At the PBE+D3(BJ) level, hexagonal lead monoxide (PbO) (P6_3/mmc, no. 194) shows a mean atomic volume of 17.5 Å^3/atom. In the lab, PbO (P4/nmm) shows a volume of 19.83 Å³/atom (295 K, diffraction).